DFT results

With PBE+U, we obtain for SrAl2TiO6 [R32] a directionally averaged hole effective mass (harmonic mean) of 1.387 m_e. Calculations on rutile GeO2 [P42/mnm] (-1% uniaxial strain along [100]) with PBEsol+D3(BJ) yield an E_strained − E_unstrained of 0.501 meV per atom and a uniaxial stress σ (positive in tension) of -1.683 GPa. Calculations on Gd6Ir6As17 [I-43m] with PBE+U yield a unit-cell parameter a of 10.68 Å. Calculations on TiNbGe2Si2 [C2] (+1.6% biaxial strain in the (100) plane) with DFT-r2SCAN yield a density of states N(E) averaged over approximately EF ± 0.2 eV of 0.295 states/eV per atom. With DFT-PBE, we obtain for zinc-blende SiGe a volumetric mass density of 3.810 g/cm³, an avg. NN distance rNN of 2.425 Å, a unit-cell parameter a of 5.599 Å and a minimum nearest-neighbour distance for Si of 2.425 Å. Calculations on a two-dimensional (2D) nanosheet of PbTiBr6 (+1.6% uniaxial strain along a shortest lattice vector) with DFT-PBEsol yield an E_vac − E_VBM of 6.7 eV. Calculations on WMoO6 [P21/m] with HSE06@PBE yield a calculated minimum direct energy gap of 3.530 eV. With rev-vdW-DF2, we obtain for LiO8 [C2/m] (-1% biaxial strain in the (001) plane) a calculated band-gap energy of 0.0 eV. Calculations on Sn2GeSiO8 [P1] with rigid-ion Morse (force field) yield a polycrystalline shear wave velocity of 4.256 km s⁻¹ and a θD^el of 646.1 K. Calculations on cristobalite-like germanium diselenide [I-42d] (-2.4% uniaxial strain along [100]) with DFT-HSE06 (remark: doubtful: it includes the strain energy of another functional's geometry) yield an E_strained − E_unstrained of 3.859 meV per atom. With DFT-PBEsol, we obtain for WMoO4 [P-6m2] a directionally averaged hole effective mass (harmonic mean) of 0.485 m_e. With DFT-PBE, we obtain for Mg2GeZnO4 [P4mm] a cell volume per atom of 12 Å3/atom. Calculations on Al5Ga3N8 [P-4] (-3.6% biaxial strain in the (100) plane) with DFT-PBEsol yield a calculated minimum direct energy gap of 3.047 eV. With PET-OMat-S (machine-learned potential), we obtain for cubic tungsten(VI) oxide (+3% biaxial strain in the (001) plane) (remark: without LO-TO splitting) a highest optical phonon frequency at Γ of 604 cm^-1. In experiments on SiO2 (P41212), the volume is 14.36 Å³/atom (301 K, diffraction). With DFT (LDA), we obtain for α-cristobalite SiO2 [P41212] a cell volume per atom of 14 Å3/atom. Calculations on TiNb [Cmmm] (+1% biaxial strain in the (010) plane) with DFT-PBE yield a cell volume per atom of 18 Å3/atom. Calculations on Sn3GeSi2N8 [Pm] (-2% uniaxial strain along [001]) with SevenNet-0 (machine-learned potential) yield a cell volume per atom of 14 Å3/atom. With SCAN, we obtain for bcc titanium (remark: doubtful: the cell is unstable against strain in DFT) a stiffness matrix element C11 of 66.39 GPa, a stiffness matrix element C12 of 120.7 GPa and a stiffness matrix element C44 of 35.84 GPa. With DFT (LDA), we obtain for MoGeSi [I4mm] (+1.5% uniaxial strain along [001]) a density of states N(E) averaged over approximately EF ± 0.2 eV of 0.152 states/eV per atom and a Fermi-surface average of vF of 4.444 10⁵ m/s. With DFT-PBE, we obtain for TiNbAl4 [F222] a volumetric mass density of 4.100 g/cm³, an avg. NN distance rNN of 2.752 Å, a unit-cell parameter a of 5.179 Å, a unit-cell edge length b of 8.351 Å, a cell length c of 9.316 Å and an avg. NN distance at the Nb site (10 neighbors) of 2.833 Å. Calculations on NaCuH2S2 [C2] with DFT-r2SCAN yield a formation energy per atom of -0.4 eV per atom. Calculations on Hf3SSe5 [P3m1] with PBE+D3(BJ) yield a unit-cell parameter a of 3.696 Å, a cell length c of 18.08 Å, a volumetric mass density of 7.473 g/cm³, an avg. NN distance rNN of 2.637 Å, a shortest Se–X distance (X in the first shell) of 2.662 Å and a maximum first-shell Se–neighbour separation r_max of 2.677 Å. Calculations on Li2TiWO6 [R3] with DFT-PBE yield a unit-cell parameter a of 5.111 Å, a cell length c of 13.71 Å, a volumetric mass density of 5.486 g/cm³, an avg. NN distance rNN of 1.890 Å, a shortest O–X distance (X in the first shell) of 1.843 Å and a maximum first-shell O–neighbour separation r_max of 2.271 Å. With SevenNet-0+D3(BJ) (machine-learned potential), we obtain for HfZr2TiO8 [C222] (C222 order with 50% unlike pairs) a cell volume per atom of 14 Å3/atom.